Electrons in triclinic AlGaSeTe3Zn (P1) was studied in r2SCAN+SOC, where its thermoelectric power (TEP) at 600 K with doping of 1e+18 per cubic centimetre equals -499 uV/K, its thermoelectric power (TEP) at 600 K with doping of 1e+19 per cubic centimetre equals -306 uV/K, its thermoelectric power (TEP) at 600 K with doping of 1e+20 per cubic centimetre equals -149 uV/K and its thermoelectric power (TEP) at 600 K with doping of 1e+21 per cubic centimetre equals -73 uV/K.
orthorhombic perovskite lead zirconate (Pbam) was studied in r2SCAN, where its α_e equals 1.67, its polaron binding energy for electrons equals 100 meV, its electron polaron effective mass equals 0.54 m_e and its averaged LO-phonon energy E_LO equals 58 meV.
monoclinic CuMnO8P2 (P21/m) (T = 600 K) was studied in r2SCAN+U, where its median speed of the phonons responsible for heat conduction along the hardest heat-flow direction equals 1.6 km s⁻¹ and its median phonon scattering time for heat-carrying modes in the direction of poorest heat conduction equals 3.0 ps.
orthorhombic barium calcium zinc telluride BaCaZnTe3 (Cmcm) was studied in r2SCAN+SOC, where its intrinsic conductivity per unit relaxation time (σ/τ) at T = 900 K equals 0.00064 ×10¹⁸ per Ω m s.
tetragonal tin monophosphide was studied in r2SCAN, where its plasma energy ħω_p along a equals 8.8 eV and its plasma frequency ω_p along c equals 2.9 eV.
monoclinic lanthanum hafnium oxide La2HfO5 (C2/c) (T = 300 K) was studied in r2SCAN, where its cutoff frequency for 50% of the phonon heat transport equals 51 1/cm and its cutoff frequency for 90% of the phonon heat transport equals 231 1/cm.
rhombohedral sodium hexafluorobismuthate (R-3) was studied in r2SCAN, where its volume equals 15.6 Å3/atom. As measured, it has a volume of 16.36 Å³/atom (diffraction).
monoclinic bismuth indium sulfide BiInS2 (C2/c) was studied in r2SCAN+SOC (remark: The undoped crystal's own electrons and holes change the coefficient by 10 μV/K or more up to 10²¹ per cm³ at 300 K, up to 10²¹ at 600 K and up to 10²¹ at 900 K, and the second set's often at heavier doping and lower temperature too. Those values, of which some even have their sign reversed, hang on the overlap, and on giving electrons and holes the same relaxation time. r2SCAN can close a real gap. HSE06 gives these bands no gap), where its undoped σ/τ along the least conducting axis at 300 K equals 6.0 ×10¹⁸ per Ω m s, its undoped σ/τ along the least conducting axis at 600 K equals 6.2 ×10¹⁸ per Ω m s and its undoped σ/τ along the least conducting axis at 900 K equals 6.7 ×10¹⁸ per Ω m s.
tetragonal barium scandium oxide Ba2Sc2O5 (P4/mmm) was studied in r2SCAN (remark: without LO-TO splitting), where its highest optical phonon frequency at Γ equals 739 1/cm.
Within r2SCAN, monoclinic AgAuS3Te (P21/m) (T = 300 K) is found to have a lattice thermal conductivity κ_L of 2.0 W/(m K), a lattice contribution to thermal conductivity in the isotopically pure limit of 2.0 W/(m K), a lattice thermal conductivity at a grain size of 100 nm of 1.3 W/(m K), a lattice thermal diffusivity of 1.2 mm²/s, a volumetric specific heat at constant volume of 1.64 MJ/(m³ K) and a specific-heat-weighted anharmonic phonon linewidth in percent of frequency of 3.4.
Within r2SCAN, orthorhombic strontium copper titanium sulfide SrCu2TiS4 (I222) is found to have a directionally averaged high-frequency permittivity of 8.21.
brizziite (sodium antimonate) was studied in r2SCAN, where its average on-site force constant of Na equals 56 N/m, its average on-site force constant of Sb equals 597 N/m and its average on-site force constant of O equals 233 N/m.